DFT results

When tetragonal ZnAuCuGeTe$_{4}$ (#82) is calculated with r2SCAN+D3(BJ)-ATM+SOC, the atomic volume is 28.1 Å^3/atom. When delafossite silver indium oxide (#166) is calculated with HSEsol, the atomic volume is 14.3 Å^3/atom. Experimentally, it has a volume of 14.63 Å³/atom (diffraction). When Ta2W2Ru (Fmmm) is calculated with SOGGA11, the atomic volume is 16.6 Å^3/atom. We ran PET-OMat-S (machine-learned potential) on orthorhombic NiSc$_{2}$As (#38) (-1% biaxial strain in the (001) plane) and found that its atomic volume is 17.6 Å^3/atom. We ran PET-OMAD-S (machine-learned potential) on rhombohedral ordered In$_{0.4}$Al$_{0.6}$As$_{0.8}$Sb$_{0.2}$ (#160) and found that its atomic volume is 26.2 Å^3/atom. We ran LDA on trigonal Ga$_{3}$Hg$_{3}$Te$_{2}$SeI$_{3}$ (#157) and found that its atomic volume is 30.8 Å^3/atom. We ran HSE06 on AsSO3F (P21/m) and found that its atomic volume is 17.7 Å^3/atom. When Rb4Li2BiSb (Amm2) is calculated with r2SCAN, the atomic volume is 40.6 Å^3/atom. We ran HSEsol on monoclinic ordered PbS$_{0.8}$Te$_{0.2}$ (#12) and found that its atomic volume is 27.1 Å^3/atom. When monoclinic ThAgLiRb$_{2}$O$_{4}$ (#8) is calculated with LDA, the atomic volume is 16.6 Å^3/atom. We ran HSEsol+SOC on trigonal Ga$_{2}$YSi$_{2}$ (#164) and found that its atomic volume is 19.6 Å^3/atom. We ran PBEsol on trigonal ZrTi$_{2}$Sr$_{3}$O$_{9}$ (#164) (+1.2% biaxial strain in the (0001) plane) and found that its atomic volume is 12.7 Å^3/atom. When cubic TiW (#227) is calculated with r2SCAN, the atomic volume is 16.0 Å^3/atom. When rhombohedral Ca$_{2}$RbBO$_{3}$Br$_{2}$ (#155) is calculated with r2SCAN, the atomic volume is 29.5 Å^3/atom. When rhombohedral Hg$_{4}$BeS$_{3}$Te$_{2}$ (#160) is calculated with PBEsol, the atomic volume is 26.5 Å^3/atom. We ran SCAN on trigonal ZnMg$_{2}$O$_{3}$ (#156) (remark: doubtful: the cell isn't fully relaxed) and found that its atomic volume is 11.7 Å^3/atom. When orthorhombic W$_{2}$Ti$_{2}$CN (#44) is calculated with HSE06, the atomic volume is 12.1 Å^3/atom. We ran HSE06 on monoclinic SnCdMgSe$_{3}$ (#8) and found that its atomic volume is 23.7 Å^3/atom. When tetragonal Ru$_{2}$LaGeP (#107) is calculated with LDA, the atomic volume is 17.1 Å^3/atom. When cubic GaMn$_{2}$Ti (#225) is calculated with LDA, the atomic volume is 12.2 Å^3/atom. We ran CAM-B3LYP on cubic SrNaAs (#216) and found that its atomic volume is 31.0 Å^3/atom. Experiment gives SrNaAs (P-62m) a volume of 27.04 Å³/atom (diffraction). We ran r2SCAN on LiYS2 (I41/amd) and found that its atomic volume is 20.6 Å^3/atom. When monoclinic Hg2Ge2P3Sb (C2) is calculated with r2SCAN, the atomic volume is 24.5 Å^3/atom. When cubic MgBa$_{3}$O (#221) (+2% biaxial strain in the (001) plane) is calculated with SevenNet-0 (machine-learned potential), the atomic volume is 36.6 Å^3/atom. When LaAlIn2O6 (R-3) is calculated with SevenNet-l3i5 (machine-learned potential), the atomic volume is 14.3 Å^3/atom. When trigonal Sn$_{2}$AuNi (#164) is calculated with OFR2, the atomic volume is 19.2 Å^3/atom. When tetragonal Mo$_{5}$Ta$_{3}$ (#123) is calculated with PBEsol, the atomic volume is 16.1 Å^3/atom. We ran PET-OMat-S (machine-learned potential) on CsNa2Au3 (P4/mmm) and found that its atomic volume is 27.7 Å^3/atom. We ran HSE06 on orthorhombic Nb$_{3}$SnC$_{2}$Ge$_{2}$ (#25) and found that its atomic volume is 18.6 Å^3/atom. When tetragonal B$_{2}$NP (#115) (at 8 GPa) is calculated with PBEsol, the atomic volume is 8.3 Å^3/atom. We ran r2SCAN on HfCu3 (Pm-3m) and found that its atomic volume is 14.5 Å^3/atom. When In4N3P (Cm) is calculated with PBEsol, the atomic volume is 17.7 Å^3/atom.